Computed values

When LaPd₄Zn (Cmmm, no. 65) is calculated with HSE06 hybrid DFT, the density of electronic states g(E) within roughly 0.2 eV on either side of the Fermi level is 0.283 states/eV per atom, the Hill-averaged shear modulus GH is 41.54 GPa, the VRH Young's modulus is 111.8 GPa, the VRH Poisson's ratio is 0.346, the vL (polycrystal) is 4.296 km/s and the polycrystalline shear wave velocity is 2.084 km/s.

We ran r2SCAN meta-GGA on Ti₂SiSb₃ (P4̄m2, no. 115) and found that its cell volume per atom is 19.8 A^3/atom.

We ran DFT (PBEsol) on TiCu₂Pt (P4mm, no. 99) and found that its theoretical band gap is 0.00 eV.

We ran r2SCAN+D3(BJ)-ATM on NaAlP₂S₆ (C2, no. 5) and found that its E_f is -0.82 eV/atom.

When Ca₃BeN₂O (P4/mmm, no. 123) (on the lattice of Sr3BeN2O) is calculated with DFT (PBEsol) (remark: without LO-TO splitting), the top zone-centre optical mode is 1067 1/cm.

When Ir₃Si (I4/mcm, no. 140) is calculated with PET-OMAD-S (machine-learned potential) (remark: without LO-TO splitting), the top zone-centre optical mode is 419 1/cm.

We ran DFT (PBEsol) on AgCuZn₂ (Pmmn, no. 59) and found that its polycrystalline shear wave velocity is 1.784 km/s and its Debye temperature (elastic) is 250.5 K.

When ScBiSbInO₆ (R3, no. 146) (at 4 GPa) is calculated with r2SCAN meta-GGA, the unit-cell parameter a is 5.788 Å, the c is 14.29 Å, the mass density is 7.046 g cm⁻³, the average nearest-neighbour interatomic distance is 2.061 Å, the shortest In nearest-neighbour distance is 2.105 Å and the maximum distance from In to its first-shell neighbors is 2.214 Å.

We ran BEEF-vdW on ordered Ge₀.₇₅Sn₀.₂₅Te (R3̄m, no. 166) (remark: doubtful: the gap is so narrow that the bands may be inverted) and found that its me* is 0.05 m₀.

When SrAsH (P2₁/m, no. 11) is calculated with PET-OMat-S (machine-learned potential) (remark: without LO-TO splitting), the top zone-centre optical mode is 1884 1/cm.

We ran r2SCAN+D3(BJ)+SOC on ZrNb₂CN₂ (I4/mmm, no. 139) and found that its density of electronic states g(E) within roughly 0.2 eV on either side of the Fermi level is 0.377 states/eV per atom.

When Sr₂Cr₃As₂O₂ (I4̄m2, no. 119) is calculated with DFT (PBEsol), the density of electronic states g(E) within roughly 0.2 eV on either side of the Fermi level is 0.492 states/eV per atom, the spin polarisation in the vicinity of the Fermi level is 44.29 % and the highest spin moment of any atom is 2.701 Bohr magnetons. As measured, Sr2Cr3As2O2 (I4/mmm) has an ordered moment of 3.1 μB (for Cr, 4 K, neutron powder diffraction).